Q: What does DFT (LDA) give for tantalum diselenide (space group #194) (at 4 GPa)?
A: The volume per atom is 20 Å^3/atom.
In experiments on TaSe2 (P63/mmc) at ambient pressure, the volume is 21.58 Å³/atom (diffraction).

Task: estimate the PET-OMAD-S (machine-learned potential) result for Sc4InGaN6 (space group Cm).
Answer: volume per atom 11 Å^3/atom

Task: estimate the DFT-PBEsol result for LaLuAl$_{2}$O$_{6}$ (space group #121).
Answer: harmonic mean of the directional hole effective masses 1.039 m₀

Task: estimate the DFT-PBE result for Pb$_{6}$SeTe$_{5}$ (space group #12) (biaxially strained by +2.4% in the (100) plane).
Answer: lattice parameter a 23.44 Å, b-axis length 4.702 Å, c-axis lattice parameter 8.161 Å, theoretical density 7.713 g cm⁻³, average distance from each atom to its closest neighbor 3.235 Å and shortest Te–neighbor distance in the first coordination shell 3.270 Å